Computed values

When CdZnSnO4 (Pmc21) is calculated with r2SCANh, the computed widest band gap in the vicinity of the Fermi level is 1.790 eV and the computed HOMO-LUMO energy gap ΔEHL is 1.790 eV.
When ordered Mg0.5Zn0.5O (R-3m, #166) is calculated with r2SCANh, the computed widest band gap in the vicinity of the Fermi level is 4.270 eV and the computed HOMO-LUMO energy gap ΔEHL is 4.270 eV. Experiment gives Mg0.5Zn0.5O (alloy, P63mc) a band gap of 4.5 eV (film).
We ran PBE+D3(BJ) on an In atom occupying a Si lattice site (site 2 of 2) in 4H-CSi (1 in 16) and found that its computed widest band gap in the vicinity of the Fermi level is 1.677 eV and its computed HOMO-LUMO energy gap ΔEHL is 0.000 eV. In experiments on undoped CSi (4H, P63mc), the band gap is 3.2 eV (indirect).
We ran HSE03 on a S atom occupying a Cl lattice site in a sheet of Cl6LuY (1 in 24) and found that its computed widest band gap in the vicinity of the Fermi level is 3.138 eV, its computed HOMO-LUMO energy gap ΔEHL is 2.189 eV, its cell spin magnetic moment is 1 μB and its maximum atom-resolved spin moment is 0.524 μB.
We ran LDA on ordered Cd0.5Zn0.5Te (P3m1, #156) and found that its computed widest band gap in the vicinity of the Fermi level is 0.523 eV and its computed HOMO-LUMO energy gap ΔEHL is 0.523 eV.
When Se substituting for Cl in Cd2PCl (R3m) (under +2.4% of biaxial strain in the (0001) plane (on the ordered crystal's own axes), 1 in 7) is calculated with r2SCAN, the computed widest band gap in the vicinity of the Fermi level is 0.520 eV and the computed HOMO-LUMO energy gap ΔEHL is 0.000 eV.
When a neutral Rb-site vacancy (site 1 of 2) in AgF8FeRb4 (C2/m, #12) (28-atom cell) is calculated with r2SCANh (remark: not the ground state; doubtful: the moment doesn't fit the electron count, so bands are partly filled on this k-mesh), the computed widest band gap in the vicinity of the Fermi level is 0.746 eV, the computed HOMO-LUMO energy gap ΔEHL is 0.000 eV, the cell spin magnetic moment is 10 μB and the maximum atom-resolved spin moment is 4.035 μB.
When an As atom occupying a P lattice site in GaP (R-3m, #166) (under +0.75% of biaxial strain in the (0001) plane, 1 in 14) is calculated with HSE06@PBE, the computed widest band gap in the vicinity of the Fermi level is 1.383 eV and the computed HOMO-LUMO energy gap ΔEHL is 1.383 eV. Measurements on GaP (phase not stated) find a band gap of 2.26 eV (indirect, p-type).
When a neutral Se vacancy (site 2 of 2) in γ-InSe (R3m) (28-atom cell) is calculated with HSE06@PBE, the computed widest band gap in the vicinity of the Fermi level is 1.135 eV and the computed HOMO-LUMO energy gap ΔEHL is 1.135 eV. Measurements on undoped InSe (rhombohedral, R3m) find a band gap of 1.32 eV (indirect).
When IIn (C2/c, #15) is calculated with mBJ, the computed widest band gap in the vicinity of the Fermi level is 1.529 eV and the computed HOMO-LUMO energy gap ΔEHL is 1.529 eV.
We ran r2SCAN on ordered GeSn1.5Si0.5N4 (Pm, #6) and found that its computed widest band gap in the vicinity of the Fermi level is 1.456 eV and its computed HOMO-LUMO energy gap ΔEHL is 1.456 eV.
We ran PBE0 on a N atom occupying an O lattice site (site 2 of 4) in Ba3Hf2O9Sn (P4/mmm, #123) (5.56% N) and found that its computed widest band gap in the vicinity of the Fermi level is 2.526 eV, its computed HOMO-LUMO energy gap ΔEHL is 0.000 eV, its cell spin magnetic moment is 1 μB and its maximum atom-resolved spin moment is 0.658 μB.